First-principles data

orthorhombic Ir₅Ru₃ (Amm2) / r²SCAN / average volume per atom 14.0 Å³/atom
tetragonal Al₂Pt (I4/mmm) / PBEsol / average volume per atom 14.9 Å³/atom [measured: Al2Pt (Fm-3m): volume 17.20 Å³/atom (diffraction)]
TaGeSi (I4mm), +1% uniaxial strain along [110] / PBE / average volume per atom 15.8 Å³/atom
monoclinic ordered PtSi₀.₂₅Ge₀.₇₅ (Pm), at a pressure of 6 GPa / SevenNet-l3i5 (machine-learned potential) / average volume per atom 16.0 Å³/atom
Ge4SiC3 (P3m1), at 1.5 GPa / r²SCAN / average volume per atom 13.8 Å³/atom
alpha-Bi₂SeO₅ (Aem2) / PBE+D3(BJ) / average volume per atom 16.1 Å³/atom [measured: volume 15.91 Å³/atom (293 K, diffraction)]
rhombohedral ordered Hf₀.₆Zr₀.₄N (R3̄m), ε_[11̄00] = +2%, uniaxial / PBEsol / average volume per atom 11.6 Å³/atom
matlockite-type BaFCl (P4/nmm) / LDA / average volume per atom 21.7 Å³/atom [measured: volume 23.25 Å³/atom (diffraction)]
Sc2Ge2Se5 (P-3m1) / rev-vdW-DF2 / average volume per atom 23.5 Å³/atom
tetragonal PbBe₂LiGe (P4/nmm) / PBE / average volume per atom 17.0 Å³/atom
monoclinic HfO₂ (P2₁/c) / LDA / average volume per atom 11.0 Å³/atom [measured: volume 11.53 Å³/atom (diffraction)]
B1 HfN / PBE / average volume per atom 11.8 Å³/atom [measured: volume 11.53 Å³/atom (diffraction)]
monoclinic ordered Hf₀.₅Zr₀.₂₅Ti₀.₂₅N (P2/m), +1% equibiaxial strain in (001) / PBE / average volume per atom 11.5 Å³/atom
Ni3Ga2Sn2 (Cm) / PBE / average volume per atom 16.5 Å³/atom
SrPbRu2O6 (I-42m), -2% biaxial strain in the (110) plane / PBEsol / average volume per atom 11.8 Å³/atom
AuCu3-type Sn₃Y, ε_[111] = -2.4%, uniaxial / PBEsol / average volume per atom 24.9 Å³/atom
trigonal MnLi₂F₆ (P3̄m1), -1% equibiaxial strain in (0001) / PBEsol / average volume per atom 10.0 Å³/atom [measured: unstrained MnLi2F6 (P-3m1): volume 10.44 Å³/atom (diffraction)]
wurtzite GaN / PBEsol / average volume per atom 11.8 Å³/atom [measured: volume 11.52 Å³/atom (diffraction)]
cubic ordered InSb₀.₂₅P₀.₇₅ (P4̄3m), +3% equibiaxial strain in (001) / GFN1-xTB (tight binding) / average volume per atom 28.7 Å³/atom
monoclinic TiSiO₄ (P2), +1.5% equibiaxial strain in (100) / PBEsol / average volume per atom 16.4 Å³/atom
monoclinic ordered NiGe₀.₅Si₀.₅ (P2₁/m), +1% equibiaxial strain in (001) / MACE-MPA-0 (machine-learned potential) / average volume per atom 13.0 Å³/atom
CsCl-type TiRu / PET-OMAD-S (machine-learned potential) / average volume per atom 14.1 Å³/atom [measured: volume 14.42 Å³/atom (diffraction)]
HfSiO4 (P2/c), at 8 GPa / SevenNet-0+D3(BJ) (machine-learned potential) / average volume per atom 10.7 Å³/atom [measured: HfSiO4 (I41/amd) at ambient pressure: volume 10.73 Å³/atom (diffraction)]
orthorhombic Ba₂Ge (Pnma) / SevenNet-l3i5+D3(BJ) (machine-learned potential) / average volume per atom 38.8 Å³/atom [measured: volume 38.42 Å³/atom (diffraction)]
cubic ordered Zn₀.₂₅Cd₀.₇₅Te (P4̄3m), ε_[110] = -1.2%, uniaxial / bond-order (force field) / average volume per atom 32.1 Å³/atom
cubic AgWK₂Br₆ (Fm3̄m), at a pressure of 4 GPa / PBEsol / average volume per atom 26.9 Å³/atom
cubic SnTiBa₂O₆ (Fm3̄m), +1.2% equibiaxial strain in (001) / PBEsol / average volume per atom 13.5 Å³/atom
orthorhombic MoNbS₄ (Pmma), at a pressure of 2 GPa / GFN1-xTB (tight binding) / average volume per atom 16.3 Å³/atom
rhombohedral SnNb₃Zr₃Sb (R3) / PET-OMat-S (machine-learned potential) / average volume per atom 20.6 Å³/atom
monoclinic ordered CuInS₁.₅Se₀.₅ (C2), ε_[010] = -0.5%, uniaxial / PET-OMAD-S+D3(BJ) (machine-learned potential) / average volume per atom 20.9 Å³/atom
InTe (P63/mmc), -1.2% biaxial strain in the (0001) plane / PBE+D3(BJ) / average volume per atom 34.7 Å³/atom [measured: unstrained InTe (Fm-3m): volume 29.22 Å³/atom (diffraction)]
rutile SnO2 (P42/mnm), +3% uniaxial strain along [001] / PBEsol / average volume per atom 12.3 Å³/atom [measured: unstrained SnO2 (P42/mnm): volume 11.92 Å³/atom (diffraction)]